Crystal & Symmetry & Case & Theory & Remark & Result & expt. \\
\hline
monoclinic Nb10AgAu & C2/m, monoclinic & - & vdW-DF2 & - & DOS near E_F (about ±0.4 eV) 0.966 states/eV per atom & - \\
MgLaPd2Ge2 & - & (10-10) film, about 8 Å thick (on the ordered crystal's own axes), with Ag for the outermost Pd & DFT (PBEsol) & - & mean NN distance 2.666 angstrom; thickness between the outermost atoms 6.560 angstrom; minimum distance d_min from a substitution site to any atom in the rest of the slab 2.617 angstrom & - \\
AlB2-type HfB2 & P6/mmm & Zr substituting for Hf, 1 in 8 & DFT (PBEsol) & - & DOS near E_F (about ±0.4 eV) 0.098 states/eV per atom & - \\
tetragonal V8Mo & I4/mmm, tetragonal & - & DFT (r2SCAN) & - & cell volume per atom 13.5 Å³ per atom & - \\
rock-salt CsCl & Fm-3m & - & DFT (PBEsol) & - & cell volume per atom 40.9 Å³ per atom & volume 43.24 Å³/atom (diffraction) \\
CuAgIn2Te4 & Pm & - & DFT (PBEsol) & - & DOS near E_F (about ±0.4 eV) 0.130 states/eV per atom; energy relative to the composition-weighted average of AgInTe2 and CuInTe2 in their Pmn21 forms 1.602 meV atom⁻¹ & - \\
monoclinic HfZrTi2Te8 & C2/m, monoclinic & - & DFT (LDA) & doubtful: it includes the strain energy of another functional's geometry & energy relative to the composition-weighted average of ZrTiTe4 and HfTiTe4 in their P2/m forms -0.049 meV atom⁻¹ & - \\
Ba2AgSi & - & (11-20) thin film, ≈9-Å-thick layer, indices in the ordered crystal's lattice basis & WC & - & work function Φ 2.51 eV & - \\
trigonal Mg3Y3PdGa2 & P31m, trigonal & neutral Pd-on-Ga antisite defect, 27-atom host supercell, chemical potentials taken from the elemental phases & SevenNet-l3i5 (machine-learned potential) & - & defect formation enthalpy ΔH_f -0.33 eV & - \\
monoclinic MgAlGaO4 & Cm, monoclinic & - & hybrid DFT (HSE06) & doubtful: it includes the strain energy of another functional's geometry & energy relative to the composition-weighted average of MgAl2O4 and MgGa2O4 in their R3m forms -14.26 meV atom⁻¹ & - \\
tetragonal Be12Au & I4/mmm, tetragonal & neutral Be vacancy defect (site 2 of 3), supercell of 52 atoms, under gold-rich conditions & MACE-MPA-0 (machine-learned potential) & - & defect formation enthalpy ΔH_f 0.21 eV & - \\
cubic V15Ru & Pm-3m, cubic & neutral C interstitial defect, supercell size: 32 atoms & DFT (LDA) & - & DOS near E_F (about ±0.4 eV) 1.277 states/eV per atom & - \\